formula  symmetry  functional  volume [Å³ per atom]  experiment
brownmillerite Ca$_{2}$MnAlO$_{5}$  -  r²SCAN  11.9  volume = 11.87 Å³/atom (diffraction)
Ho1 Tl1  Pm$\bar{3}$m, No. 221  r²SCAN  26.4  volume = 25.74 Å³/atom (diffraction)
Nb  Im-3m  PBEsol  17.5  volume = 18.07 Å³/atom (diffraction)
KInO2  R-3m  r²SCAN  14.5  -
Lu4SnN3  P63/mmc  r²SCAN  16.0  -
Ca1 N1 Ni1 Si1  P4/nmm, No. 129  r²SCAN  13.9  -
Ti5Mo  P-1  r²SCAN  16.8  -
Al2 Ga1 Ni5  I4/mmm, No. 139  r²SCAN  11.4  -